Calculated properties

r2SCAN predicts that barium praseodymium manganese sulfide (BaPr$_2$MnS$_5$) [No. 140] (remark: 4f moments left out) has a largest site-resolved magnetic moment of 3.99 μB, a μ_0M_s of 0.00 T and an energy of the lowest non-ferromagnetic order relative to the ferromagnetic state of -30 meV per magnetic atom.
In the lab, Ni0.5Pt0.5 (alloy, Fm-3m) shows an ordered moment of 0.28 μB (for Ni, magnetic diffuse neutron scattering). In the lab, NiPt (disordered, Fm-3m) shows a saturation moment per atom of 0.25 μB (disordered, vibrating sample magnetometer). r2SCAN gives NiPt [R-3m] a largest site-resolved magnetic moment of 1.02 μB, a μ_0M_s of 0.50 T, a spin polarization ratio at the Fermi energy (absolute value) of 41 % and an energy of the lowest non-ferromagnetic order relative to the ferromagnetic state of 83 meV per magnetic atom.
r2SCAN gives cerium silicide (CeSi$_2$) [No. 63] a largest site-resolved magnetic moment of 0.67 μB, a μ_0M_s of 0.00 T, a spin polarization ratio at the Fermi energy (absolute value) of 0.0 % and an energy of the lowest non-ferromagnetic order relative to the ferromagnetic state of -19 meV per magnetic atom.
r2SCAN+U gives B3 Mn3 O12 Si2 [No. 230] (remark: the magnetic order is undecided) a largest site-resolved magnetic moment of 4.04 μB, a μ_0M_s of 1.01 T and a spin polarization ratio at the Fermi energy (absolute value) of 100 %.
r2SCAN gives LaTiOsO6 [P42/m] a largest site-resolved magnetic moment of 1.17 μB, a μ_0M_s of 0.00 T and an energy of the lowest non-ferromagnetic order relative to the ferromagnetic state of -176.3 meV per magnetic atom.
r2SCAN predicts that SrCo2AlO6 [C2/m] has a largest site-resolved magnetic moment of 0.80 μB, a μ_0M_s of 0.10 T and an energy of the lowest non-ferromagnetic order relative to the ferromagnetic state of 16 meV per magnetic atom.
r2SCAN+rVV10 predicts that potassium manganese iodide (K$_2$MnI$_4$) [No. 11] has a largest site-resolved magnetic moment of 4.40 μB, a μ_0M_s of 0.00 T and an energy of the lowest non-ferromagnetic order relative to the ferromagnetic state of -2 meV per magnetic atom.
Experiment gives CsCoO2 (Cmce) an ordered moment of 2.628 μB (for Co, 300 K, neutron powder diffraction). r2SCAN+U predicts that cesium cobalt oxide (CsCoO$_2$) [No. 122] has a largest site-resolved magnetic moment of 2.72 μB, a μ_0M_s of 0.00 T and an energy of the lowest non-ferromagnetic order relative to the ferromagnetic state of -295 meV per magnetic atom.